Crystal & Symmetry & System & Theory & Polycrystalline longitudinal sound velocity [km s⁻¹] & Polycrystalline transverse sound velocity [km s⁻¹] & Debye temperature (elastic) [K] & lab value \\
\hline
B20 CoSi & - & at 4.5 GPa & PET-OMAD-S (machine-learned potential) & 7.718 & 4.272 & 650.4 & CoSi (B20, P213) at ambient pressure: Debye temperature 625 K (from elastic constants) \\
BeHg3S4 & P-43m & - & DFT-PBEsol & 3.763 & 1.816 & 216.8 & - \\
half-Heusler HfPdSn & - & - & PET-OMAD-S (machine-learned potential) & 4.353 & 2.193 & 266.9 & - \\
fcc Ir & Fm-3m & - & MACE-MPA-0 (machine-learned potential) & 5.808 & 3.199 & 436.9 & longitudinal speed of sound 5380 m/s (fcc, 293 K), transverse speed of sound 3.14 km/s (cubic, 0 K), Debye temperature 425 K (fcc, 0 K) \\
zinc-blende ZnTe & - & -0.5% (001) biaxial strain & DFT-PBEsol & 3.844 & 2.047 & 224.8 & unstrained ZnTe (F-43m): longitudinal speed of sound 3.8 km/s (298 K), Debye temperature 230 K (calorimetric, low-temperature heat capacity) \\
rock-salt KCl & #225 & - & PET-OMAD-S (machine-learned potential) & 3.899 & 2.194 & 232.9 & longitudinal speed of sound 3.929 km/s (rock salt, single crystal, 298 K, Hill average of single-crystal elastic constants, ultrasonic pulse), transverse speed of sound 2.18 km/s (sylvite, isotropic polycrystalline average), Debye temperature 230 K (approximate) \\